## Nb4Pt [C2/m, no. 12]
PET-OMat-S (machine-learned potential) results
volume: 17.6 Å³/atom

## ordered Mg0.6Zn0.4 [P-3m1, no. 164]
HSEsol+SOC results
density of states within about 0.2 eV of the Fermi level: 0.198 states/eV per atom

## PbSnTe2 [R3m], +2.4% uniaxial strain along [1-100]
WC results
calculated band gap: 0.37 eV

## Cs3AgTe [P63/m]
WC results
lowest optical phonon at the zone centre (negative if imaginary): 23.84 cm⁻¹

## D0c Pt3Al
HISS results
density of states within about 0.4 eV of the Fermi level: 0.366 states/eV per atom

## DyAg3Ga2 [P6/mmm], on the lattice of DyCu3Ga2
hybrid DFT (HSE06) results
calculated band gap: 0.00 eV

## cesium trifluorostannate [R3c, no. 161]
r²SCAN+SOC results
volume: 23.3 Å³/atom
observed: CsSnF3 (P21/c): volume = 22.72 Å³/atom (296 K, diffraction)

## Sr2CdO2ClBr [I4mm, no. 107]
r²SCAN+D3(BJ) results
calculated band gap: 1.62 eV

## Pb3ZnSe4 [P4/mmm, no. 123]
DFT (PBEsol) results
shear modulus (Hill average): 25.96 GPa
Young's modulus (Hill average): 66.63 GPa
elastic constant C11: 87.00 GPa
elastic constant C12: 52.09 GPa
elastic constant C13: 14.89 GPa
elastic constant C33: 124.0 GPa

## Zn3WN4 [I-42m, no. 121], -3% biaxial strain parallel to (100)
hybrid DFT (HSE06) results
calculated smallest direct gap: 3.414 eV

## strontiofluorite (strontium difluoride)
DFT (r2SCAN) results
mean lattice thermal conductivity at 300 K: 10.06 W/(m K)
mean lattice thermal conductivity at 300 K with a single isotope of each element: 10.08 W/(m K)
observed: thermal conductivity = 8.3 W/(m K) (cubic, single crystal, 300 K)

## BaMg4Ga2Si [P4/mmm, no. 123]
DFT (r2SCAN) results
volume: 23.9 Å³/atom

## Sn2Si2CGe3 [Amm2]
hybrid DFT (HSE06) results
calculated band gap: 0.00 eV

## HfRhPt [Imm2, no. 44]
PET-OMAD-S (machine-learned potential) results
volume: 16.2 Å³/atom

## Ca2PtB [R3m, no. 160]
DFT (PBEsol) results
calculated band gap: 0.00 eV

## ordered Hf0.5Ti0.5NiGe [R3m, no. 160]
hybrid DFT (HSE06) results
lattice constant a: 4.039 Å
lattice constant c: 19.84 Å
density: 8.689 g/cm³
mean distance to the nearest neighbour: 2.425 Å
mean distance from Hf to its 4 nearest neighbours: 2.504 Å

## WPd2Ag [P4/mmm]
r²SCAN+SOC results
density of states within about 0.2 eV of the Fermi level: 0.480 states/eV per atom
mean Fermi velocity: 5.845 10⁵ m/s

## ZrAuCu [P-6m2]
DFT (LDA) results
density of states within about 0.2 eV of the Fermi level: 0.585 states/eV per atom
mean Fermi velocity: 5.146 10⁵ m/s

## HfAu2Al [Fm-3m, no. 225]
SCAN results
volume: 17.2 Å³/atom

## La6Te4SO [C2/m, no. 12], under 8 GPa
hybrid DFT (HSE06) results
volume: 26.3 Å³/atom

## Cd4SnTe5 [R3m, no. 160]
DFT (r2SCAN) results
mean electron mass: 0.18 m_e

## A15 vanadium-gallium
DFT (LDA) results
volume: 12.8 Å³/atom

## BiSbSTeSe [Cm, no. 8]
DFT (LDA) results
mean electron mass: 0.34 m_e

## CaPt3ZnAl [P2/m]
optB88-vdW results
density of states within about 0.2 eV of the Fermi level: 0.356 states/eV per atom